Simulation summary

ScAuO2 (P6_3/mmc, no. 194), (0001)-plane biaxial strain: +1%
functional: PBEsol
V/N: 13.7 Å^3/atom

Sc2RuIr (P4/mmm, no. 123)
functional: r2SCAN+SOC
V/N: 16.4 Å^3/atom

Sr2AuAs (Fm-3m)
functional: MS0
V/N: 27.8 Å^3/atom

ilmenite-type ZnSiO3
functional: r2SCAN
V/N: 9.0 Å^3/atom
experiment: ZnSiO3 (C2/c): volume = 11.05 Å³/atom (diffraction)

KRbLaSbSe4 (P2/m, no. 10)
functional: MS-B86bl
V/N: 33.1 Å^3/atom

Sc2Ru3Al (Cmmm, no. 65)
functional: HSE06
V/N: 15.1 Å^3/atom

Fr2MoOI5 (I4mm, no. 107)
functional: PBEsol
remark: not the ground state
V/N: 40.9 Å^3/atom

PdAu3 (I4/mmm)
functional: r2SCAN
V/N: 16.8 Å^3/atom

MgHfNi2 (Fm-3m, no. 225)
functional: SevenNet-0 (machine-learned potential)
V/N: 14.9 Å^3/atom

AlBP2 (Pmn2_1, no. 31), +2.25% uniaxial deformation along [100]
functional: PET-OMat-S (machine-learned potential)
V/N: 16.1 Å^3/atom

BaPd2Sn2 (C2/m)
functional: MACE-MPA-0 (machine-learned potential)
V/N: 26.2 Å^3/atom

MgSe (P4_2/mnm, no. 136)
functional: PBEsol
V/N: 27.3 Å^3/atom

TiAlN2 (I4_1/amd, no. 141)
functional: SG4
V/N: 8.9 Å^3/atom

V2Os3 (I4/mmm, no. 139)
functional: r2SCAN
V/N: 13.8 Å^3/atom

Zr3Zn2In (P4/mmm, no. 123)
functional: MACE-MPA-0 (machine-learned potential)
V/N: 19.8 Å^3/atom

LaAlGe (P-6m2, no. 187)
functional: HISS
V/N: 23.3 Å^3/atom
experiment: LaAlGe (I41md): volume = 23.23 Å³/atom (diffraction)

NbInSn (Cmcm, no. 63)
functional: r2SCAN
V/N: 20.8 Å^3/atom

La3CuN3 (P4/mmm, no. 123)
functional: r2SCAN
V/N: 17.7 Å^3/atom

Pt4Sb (I4/m, no. 87)
functional: r2SCAN
V/N: 16.4 Å^3/atom

Mg2ZnO3 (P3m1, no. 156), external pressure of 3 GPa
functional: vdW-DF2
V/N: 12.3 Å^3/atom

AgCuMnSiTe4 (I-4)
functional: PBEsol
V/N: 27.7 Å^3/atom

LaWN3 (P2_1/m, no. 11)
functional: PBEsol
V/N: 16.4 Å^3/atom

Li2CrOF5 (Cm, no. 8)
functional: PBEsol
V/N: 11.3 Å^3/atom

ordered Cd0.8Zn0.2Se0.4Te0.6 (Imm2, no. 44)
functional: AM05
V/N: 31.5 Å^3/atom

InAl4GaN6 (Cm, no. 8)
functional: r2SCAN
V/N: 11.3 Å^3/atom

ordered Nb2In0.5Ga0.5 (C2/m, no. 12)
functional: MS-B86bl
V/N: 18.1 Å^3/atom

Fe5Ge (Cmmm, no. 65)
functional: HSE06
V/N: 12.8 Å^3/atom

TiTaSi2 (Immm, no. 71)
functional: r2SCAN
V/N: 15.0 Å^3/atom

Ni6Cu2C (Fm-3m)
functional: HSEsol
V/N: 10.0 Å^3/atom

Hf2ZrN (Cmmm, no. 65)
functional: PBEsol
V/N: 17.2 Å^3/atom

ordered Cd0.75Mg0.25S0.25Te0.75 (R3m, no. 160)
functional: LDA
V/N: 31.0 Å^3/atom

GaIn2As2Sb (P3m1, no. 156)
functional: r2SCAN
V/N: 28.8 Å^3/atom